According to DFT (r2SCAN), K2TlAsCl6 (R3) has a formation energy of -1.44 eV per atom.
At the DFT (PBEsol) level, Ti3InSi2 (P4/mmm) shows a calculated band gap of 0.00 eV.
At the hybrid DFT (HSE06) level, Ag2S3 (Fdd2) (remark: doubtful: it relaxed to a cell whose proportions differ from the given one's by over 8%) shows a formation energy of -0.03 eV per atom.
At the hybrid DFT (HSE06) level, Nb3MoCN2 (Imm2) shows a calculated band gap of 0.00 eV.
At the DFT (r2SCAN) level, Mg2Y (I4/mmm) shows a basal-plane ρλ of 12.76 10⁻¹⁶ Ω m² and a ρ × λ parallel to the c axis of 13.68 10⁻¹⁶ Ω m².
When MgZn2O3 (alloy, P63mc) is measured, the band gap is 3.99 eV (film, optical transmission). At the rSCAN level, MgZn2O3 (I-4m2) shows a calculated band gap of 1.97 eV.
At the hybrid DFT (HSE06) level, HfCuNi (I4mm) (keeping the HfPdNi lattice) shows a N(E) within ~0.2 eV of EF of 0.299 states/eV per atom and an avg. Fermi velocity vF of 6.242 10⁵ m/s.
At the DFT (r2SCAN) level, Mn2Co3Ga (Cmmm) (remark: without LO-TO splitting) shows a highest Γ-point phonon frequency of 301 1/cm.
At the hybrid DFT (HSE06) level, NiAlIn (F-43m) shows a calculated band gap of 0.00 eV.
At the MACE-MPA-0 (machine-learned potential) level, Be2CdSe3 (Cc) shows a bulk modulus B of 63 GPa.
At the HSEsol+SOC level, CdHg3O4 (Pm) (-1% biaxial strain in the (010) plane) shows a calculated lowest direct bandgap of 2.078 eV.
At the DFT (PBEsol) level, W2NbMo5 (C2/m) shows a bulk modulus B of 280 GPa.